Calculated properties

AuLi (I4$_1$/amd, No. 141) by r2SCAN → atomic volume 15 A^3/atom
Ta2WCN2 (P3m1) by r2SCAN → ρ 15.16 g cm⁻³, energy above the convex hull of competing phases 80 meV per atom, atomization energy per atom 7.73 eV/atom, DOS at E$_F$ 0.07 per eV per atom
rutile GeO2 (P42/mnm) by PBEsol, harmonic → lowest Γ-point optical phonon frequency (PBEsol, negative if imaginary) 148 cm⁻¹, highest Γ-point phonon frequency without LO-TO splitting (PBEsol) 817 cm⁻¹, minimum phonon wavenumber over wave vectors that double the unit cell (DFT-PBEsol, negative when imaginary) 127 cm⁻¹, GGA-PBEsol frequency of the leading phonon instability (negative, 0 if absent) 0 cm⁻¹, maximum phonon frequency (PBEsol) 817 cm⁻¹, average phonon frequency (PBEsol) 434 cm⁻¹ [lab value: highest zone-centre phonon = 873 cm⁻¹ (rutile-type, 300 K, micro-Raman spectroscopy)]
rock-salt PPr by r2SCAN+rVV10 → formation enthalpy -1.8 eV/atom
As$_3$CuGa$_4$S$_2$ (I-4m2, No. 119) by HSE06 → calculated band gap 1.1 eV
Bi$_2$K$_2$O$_{12}$Ta$_2$W (R-3, No. 148) by HSE06 → calculated band gap 3.7 eV
Br$_2$K$_4$O (I4/mmm, No. 139) by vdW-DF-cx → atomic volume 31 A^3/atom [lab value: volume = 31.25 Å³/atom (diffraction)]
BrF$_2$SnTl (Amm2, No. 38) by the Bethe-Salpeter equation (on r2SCAN's bands) → Bethe-Salpeter binding energy E$_b$ of the first singlet exciton 0.265 eV, energy offset ΔE of the lowest optically bright exciton from the lowest singlet state 0.000 meV
ordered Pd$_2$Ga$_{0.5}$Al$_{2.5}$ (P-3m1, No. 164) by r2SCAN → formation enthalpy -0.8 eV/atom
Ge$_2$RuY$_2$ (C2/m, No. 12) by r2SCAN (remark: the magnetic order is undecided) → magnetic moment 0.0 μ_B/atom
tetragonal CsAuCl3 perovskite (I4/mmm) by r2SCAN → magnetic moment 0.0 μ_B/atom
Be$_2$BrF$_3$ (P2$_1$, No. 4) by r2SCAN → electron Fröhlich coupling constant α 1.72, E$_b$ of the large electron polaron 155.8 meV, mean longitudinal optical phonon energy ħω_LO 88 meV, optical dielectric constant entering the Fröhlich polaron model 2.28, static dielectric constant ε$_0$ in the Fröhlich polaron model 4.1
BaCuP$_3$Si$_2$ (P2$_1$/m, No. 11) by HSE06 → calculated minimum direct band gap 1.72 eV
BiLu$_2$Ni$_2$ (Cmmm, No. 65) by r2SCAN → current spin polarisation (positive for majority spin) 0.0 %, min. plasma freq. over all directions 3.13 eV, largest principal value of the plasma frequency tensor 6.11 eV, resistivity–MFP product 15.7 10⁻¹⁶ Ω m², minimum ρλ over the transport axes 10.3 10⁻¹⁶ Ω m², resistivity × electron MFP, worst axis 25.0 10⁻¹⁶ Ω m²
Au$_2$CdTi (Fm-3m, No. 225) by PBEsol → magnetic moment 0.0 μ_B/atom
AsMgNi (Pnma, No. 62), temperature: 1200 by PET-MAD → mean α$_L$ (300–1200 K) from uMLIP molecular dynamics 25.7 ppm/°C, thermal expansion anisotropy (max − min over the cell axes) from 300 K to 1200 K in MD with a universal interatomic potential 22.0 ppm/°C
DySBr (Pmmn) by r2SCAN → electronic contribution to the dielectric constant 4.28
AuBK$_4$O$_3$ (P-6m2, No. 187) by r2SCAN+rVV10 → atomic volume 21 A^3/atom
AgAuI$_4$Zn (I-4, No. 82) by r2SCAN → ρ 5.91 g cm⁻³, atomization energy per atom 2.19 eV/atom
F$_5$LuMg (C2/c, No. 15) by HSE06, on the structure from r2SCAN, of the electrons alone, at long wavelengths → n (HSE06) 1.419, Δn (HSE06) 0.011
CaNi$_2$Si$_2$ (I4/mmm, No. 139) by PBEsol → formation enthalpy -0.7 eV/atom
CsNa$_2$PS$_4$ (Pmn2$_1$, No. 31) by DD-RSH-CAM with spin-orbit coupling → calculated band gap 5.2 eV
Ag$_4$As$_2$Sr (R-3m, No. 166) by a learned potential, harmonic, on a structure that the potential relaxed and DFT didn't → lowest Γ-point optical phonon frequency from a machine-learned potential (negative if imaginary) 55 cm⁻¹, highest Γ-point phonon frequency without LO-TO splitting (machine-learning potential) 162 cm⁻¹, lowest cell-doubling zone-boundary phonon frequency (MLIP, imaginary modes shown as negative) -25 cm⁻¹, most negative phonon frequency (MLIP, 0 if no imaginary modes) -25 cm⁻¹, upper limit of the phonon spectrum predicted by an ML potential 190 cm⁻¹
LaLuO$_6$Sc$_2$ (Pmn2$_1$, No. 31) by r2SCAN → atomic volume 13 A^3/atom
H$_4$K$_2$Mg (I4/mmm, No. 139), temperature: 600, bands: hse06, doping: 21 by Boltzmann transport at a constant relaxation time (r2SCAN's bands fitted to HSE06's, with spin-orbit coupling) → Seebeck coefficient at 600 K and an electron concentration of 10²¹ cm⁻³ in the constant relaxation time approximation -80 μV K⁻¹, electron transport effective mass at 600 K and a carrier density of 10²¹ cm⁻³ 0.53 m₀, N$_v$*K* (n-type, n = 10²¹ cm⁻³, T = 600 K) 4.2, doping-optimized n-type power factor at 600 K for a 10 fs scattering time 32.7 μW/(cm K²), doping-optimised n-type power factor along the most favourable axis at 600 K for a 10 fs scattering time 34.3 μW/(cm K²), thermoelectric power factor (PF) anisotropy ratio, best/worst axis, with electron doping optimized for the best axis (T = 600 K) 1.2
Be$_2$Ir$_3$Si (P-3m1, No. 164) by r2SCAN → intrinsic resistivity at 300 K 2 uOhm cm
LiAsF6 (R-3) by r2SCAN → electronic contribution to the dielectric constant 2.04
KBeB3N4 (Pmm2), temperature: 300 by Boltzmann equation in PET-MAD, on a structure that the potential relaxed and DFT didn't → isotropic average of the lattice thermal conductivity κ$_l$ at 300 K from MLP-based BTE calculations 25.94 W/mK, κ$_{ph}$ at 300 K along the most thermally conductive direction, from the BTE using a machine learning potential (MLP) 38.91 W/mK, smallest eigenvalue of κ$_{lat}$ (ML potential, phonon BTE, T = 300 K) 2.04 W/mK, κ$_L$ anisotropy (max/min) at 300 K from the phonon BTE with an ML potential 19.06, MLIP-BTE average κ$_{lat}$ at 300 K with no isotope scattering 29.31 W/mK, MLIP-predicted mean relative line width of the phonon modes at 300 K from the Peierls-Boltzmann equation 3.3 %
AsBiCaSrZn (Cmc2$_1$, No. 36) by r2SCAN → formation enthalpy -1.0 eV/atom
BaLa$_2$N$_2$O (Cm, No. 8) by r2SCAN → calculated minimum direct band gap 1.25 eV
CsRh$_2$Si$_2$ (I4/mmm, No. 139) by r2SCAN+rVV10 → magnetic moment 0.0 μ_B/atom
β-CrHgO$_4$ by an optimally tuned hybrid (PBE-based, with a spin-orbit correction) → calculated lowest direct band gap minus fundamental band gap from the optimally tuned hybrid 0.00 eV